Simulation summary

mBJ run on wurtzite CdSe [P63mc], -0.75% uniaxial strain along [11-20] finished: calculated Eg = 1.94 eV; vs observed: unstrained CdSe (P63mc): band gap = 1.75 eV (298 K)
PBEsol run on 1T-vanadium(IV) selenide [No. 164], -0.8% (0001) biaxial strain finished: calculated Eg = 0.00 eV
HISS run on MoRu3Si4 [R3] finished: lowest zone-center optical phonon frequency (negative if imaginary) = 131.3 1/cm
vdW-DF2 run on 2H-indium monoarsenide, +1.6% [0001] uniaxial strain finished: mean atomic volume = 32.8 Å³/atom; vs observed: unstrained InAs (F-43m): volume = 27.79 Å³/atom (diffraction)